First-principles data

Task: estimate the r2SCAN+rVV10 result for Sn5Se6 (space group C2/m, No. 12).
Answer: formation enthalpy -0.42 eV/atom

Q: What does r2SCAN give for L12 ZrRh3?
A: The formation enthalpy is -0.74 eV/atom.

Q: What does r2SCAN give for NiAs-type chromium antimonide?
A: The formation enthalpy is -0.15 eV/atom.
As measured, it has a formation enthalpy of -5.999 kJ/mol (powder, 298 K, high-temperature direct synthesis calorimetry).

Q: What does r2SCAN give for AgZn2GaSe4 (space group I-4, No. 82)?
A: The formation enthalpy is -0.68 eV/atom.

Q: What does r2SCAN+rVV10 give for Ba2NiZn (space group R3m, No. 160)?
A: The formation enthalpy is -0.09 eV/atom.

Task: estimate the r2SCAN result for Ti2Nb2C3 (space group C2/m).
Answer: formation enthalpy -0.81 eV/atom

Q: What does r2SCAN give for Sr3In2O5F2 (space group I4/mmm, No. 139)?
A: The formation enthalpy is -2.76 eV/atom.

Task: estimate the r2SCAN result for RaSn (space group Cmcm, No. 63).
Answer: formation enthalpy -0.71 eV/atom

Q: What does r2SCAN give for Sc4P3Te (space group R-3m, No. 166)?
A: The formation enthalpy is -1.65 eV/atom.

Task: estimate the r2SCAN+U+rVV10 result for wolframite nickel(II) tungstate.
Answer: formation enthalpy -1.95 eV/atom
Measurements on NiWO4 (P2/c) find a formation enthalpy of -1130 kJ/mol, or -1.95 eV/atom (298 K, Kubaschewski's thermochemical tables).

Task: estimate the r2SCAN result for ErNiRu (space group Imma, No. 74).
Answer: formation enthalpy -0.43 eV/atom

Task: estimate the r2SCAN result for BiIrO4 (space group P2_1/c, No. 14).
Answer: formation enthalpy -1.01 eV/atom

Task: estimate the r2SCAN result for Pb2TeS (space group R-3m, No. 166).
Answer: formation enthalpy -0.56 eV/atom

Task: estimate the r2SCAN+rVV10 result for YNi2In (space group Pmma, No. 51).
Answer: formation enthalpy -0.47 eV/atom

Q: What does r2SCAN give for strontium digallide (space group P6/mmm, No. 191)?
A: The formation enthalpy is -0.60 eV/atom.

Q: What does r2SCAN give for Fe6SiB2 (space group Immm, No. 71)?
A: The formation enthalpy is -0.18 eV/atom.

Task: estimate the r2SCAN result for NdCdIn2 (space group P4/mmm).
Answer: formation enthalpy -0.54 eV/atom

Task: estimate the r2SCAN result for PbCu2TeS2 (space group Cmc2_1, No. 36).
Answer: formation enthalpy -0.28 eV/atom

Q: What does r2SCAN give for ZnGa3Sb4 (space group I-42m, No. 121)?
A: The formation enthalpy is -0.17 eV/atom.

Q: What does r2SCAN give for potassium beryllium phosphate (space group Pna2_1, No. 33)?
A: The formation enthalpy is -2.70 eV/atom.

Q: What does r2SCAN give for Sc5SbTe5 (space group C2/m, No. 12)?
A: The formation enthalpy is -1.35 eV/atom.

Task: estimate the r2SCAN+D4 result for R-13 (space group Cmc2_1, No. 36).
Answer: formation enthalpy -1.56 eV/atom

Task: estimate the PBEsol result for AlB2-type yttrium diboride.
Answer: formation enthalpy -0.63 eV/atom

Task: estimate the r2SCAN result for Ta3GaN (space group Pm-3m, No. 221).
Answer: formation enthalpy -0.37 eV/atom